First-principles data

* KLiSe (#129), +1.6% uniaxial strain along [100], other dimensions held: PBE+D4 lowest q = 0 optical phonon frequency ν_opt (minus sign if imaginary) 90.03 cm^-1, ε_∞ (isotropic average) 4.043, polarization-averaged long-wavelength refractive index 2.011
* AgYO2 (#166): MACE-MPA-0 (machine-learned potential) lowest q = 0 optical phonon frequency ν_opt (minus sign if imaginary) 23.85 cm^-1
* ZnAl2O4 (Fd-3m), on the lattice of ZnGa2O4: SevenNet-l3i5 (machine-learned potential) lowest q = 0 optical phonon frequency ν_opt (minus sign if imaginary) 166.2 cm^-1
* Ruddlesden-Popper Ba2SnO4 (#139), +3% biaxial strain in the (001) plane, other dimensions held: DFT (PBEsol) lowest q = 0 optical phonon frequency ν_opt (minus sign if imaginary) 73.67 cm^-1
* ZnTe (P6422), +0.75% biaxial strain in the (0001) plane: bond-order (force field) (remark: doubtful: it relaxed to a cell whose proportions differ from the given one's by over 8%) lowest q = 0 optical phonon frequency ν_opt (minus sign if imaginary) 38.07 cm^-1
* Ga5SbP6 (#156): PET-OMat-S (machine-learned potential) lowest q = 0 optical phonon frequency ν_opt (minus sign if imaginary) 13.54 cm^-1
* PbSiO4 (#119), on the lattice of GeSiO4: DFT (PBEsol) lowest q = 0 optical phonon frequency ν_opt (minus sign if imaginary) -154.2 cm^-1, ε_∞ (isotropic average) 3.912
* Ba2H3NO6 (#189), -1% uniaxial strain along [0001]: DFT (PBEsol) lowest q = 0 optical phonon frequency ν_opt (minus sign if imaginary) -52.82 cm^-1, ε_∞ (isotropic average) 2.985, polarization-averaged long-wavelength refractive index 1.728, birefringence Δn (n_e − n_o) -0.054 [experiment: unstrained Ba2H3NO6 (P-62m): size of the birefringence 0.08 (at 589.6 nm, retardation in a polarizing microscope)]
* CuScSSe (#25): DFT (PBEsol) lowest q = 0 optical phonon frequency ν_opt (minus sign if imaginary) 47.75 cm^-1, ε_∞ (isotropic average) 8.906, polarization-averaged long-wavelength refractive index 2.984
* CsGeClI2 (#47): PET-OMAD-S (machine-learned potential) lowest q = 0 optical phonon frequency ν_opt (minus sign if imaginary) -150.1 cm^-1
* Ruddlesden-Popper Sr2TiO4, at 5 GPa: rigid-ion Morse (force field) lowest q = 0 optical phonon frequency ν_opt (minus sign if imaginary) 114.6 cm^-1
* Si2GeSn (P3m1), at 2 GPa: MACE-MPA-0 (machine-learned potential) lowest q = 0 optical phonon frequency ν_opt (minus sign if imaginary) 75.74 cm^-1
* HfTiSe4 (P-4m2): MACE-MPA-0 (machine-learned potential) lowest q = 0 optical phonon frequency ν_opt (minus sign if imaginary) -53.57 cm^-1
* ZnSnS3 (#156), started as P3m1: PET-OMat-S+D3(BJ) (machine-learned potential) lowest q = 0 optical phonon frequency ν_opt (minus sign if imaginary) 30.04 cm^-1
* sinoite (Si2N2O), +2.4% biaxial strain in the (010) plane: DFT (PBEsol) lowest q = 0 optical phonon frequency ν_opt (minus sign if imaginary) 176.4 cm^-1, ε_∞ (isotropic average) 3.402, polarization-averaged long-wavelength refractive index 1.845 [experiment: unstrained Si2N2O (sinoite, Cmc21): refractive index 1.74 (at 589 nm, least principal value)]
* BN (#187): rev-vdW-DF2 lowest q = 0 optical phonon frequency ν_opt (minus sign if imaginary) 48.82 cm^-1
* YAlN2 (#123): PET-MAD-S 1.6+D3(BJ) (machine-learned potential) lowest q = 0 optical phonon frequency ν_opt (minus sign if imaginary) -322.0 cm^-1
* CoZnSiO4 (#74): rigid-ion Morse (force field) lowest q = 0 optical phonon frequency ν_opt (minus sign if imaginary) -143.8 cm^-1
* PbCdSSe (#160), at 4 GPa: DFT (PBEsol) lowest q = 0 optical phonon frequency ν_opt (minus sign if imaginary) 75.08 cm^-1
* Na2MgSe2 (#72): PET-OMat-S+D3(BJ) (machine-learned potential) lowest q = 0 optical phonon frequency ν_opt (minus sign if imaginary) 42.33 cm^-1
* chalcopyrite AgAlSe2 (#122), at 1.5 GPa: DFT (PBE) lowest q = 0 optical phonon frequency ν_opt (minus sign if imaginary) 24.03 cm^-1
* CuZn2O3 (#5): SevenNet-l3i5 (machine-learned potential) lowest q = 0 optical phonon frequency ν_opt (minus sign if imaginary) 48.51 cm^-1
* BaZrO3 (#140): SevenNet-0 (machine-learned potential) lowest q = 0 optical phonon frequency ν_opt (minus sign if imaginary) 11.82 cm^-1
* Hf3S5Se, sheet, +0.75% biaxial strain in its plane: DFT (PBEsol) lowest q = 0 optical phonon frequency ν_opt (minus sign if imaginary) 51.26 cm^-1